First-principles data

ScRhSb [F-43m]; linear response in PBEsol; electron-phonon coupling strength: 0.43
Li-Ru-Ga compound LiRuGa2 [No. 123]; linear response in PBEsol; electron-phonon coupling strength: 0.26
LiTiSiAs [No. 129]; linear response in PBEsol; electron-phonon coupling strength: 0.23
La-Y compound LaY [No. 227]; linear response in PBEsol; electron-phonon coupling strength: 1.02
scandium ruthenium germanide (ScRuGe) [No. 189]; linear response in PBEsol; electron-phonon coupling strength: 0.34
Ta3AlC2 MAX phase; linear response in PBEsol; electron-phonon coupling strength: 0.08
Ti-Ta-Re compound Ti2TaRe [No. 139]; linear response in PBEsol; electron-phonon coupling strength: 0.76
Na-Au-Bi compound NaAuBi [No. 216]; linear response in PBEsol; electron-phonon coupling strength: 0.37
Nb-Cu-Be compound Nb4CuBe [No. 124]; linear response in r2SCAN; electron-phonon coupling strength: 0.57
Ra-Au-Hg compound Ra2AuHg [No. 225]; linear response in PBEsol; electron-phonon coupling strength: 0.72
lithium gold germanide (Li2AuGe) [No. 216]; linear response in PBEsol; electron-phonon coupling strength: 0.48
TiNb2Mo [F-43m]; linear response in PBEsol; electron-phonon coupling strength: 1.25; vs lab value: TiNb2Mo (alloy, Im-3m): electron–phonon coupling constant 0.55 (by McMillan's formula, McMillan formula from Tc and Debye temperature)
sodium gallium silicide (NaGaSi) [No. 129]; linear response in PBEsol; electron-phonon coupling strength: 0.48
LaPt2B2C [I4/mmm]; linear response in PBEsol; electron-phonon coupling strength: 0.69
lithium palladium hydride (Li2PdH2) [No. 139]; linear response in r2SCAN; electron-phonon coupling strength: 0.15
Hf2BBi [P63/mmc]; linear response in PBEsol; electron-phonon coupling strength: 0.41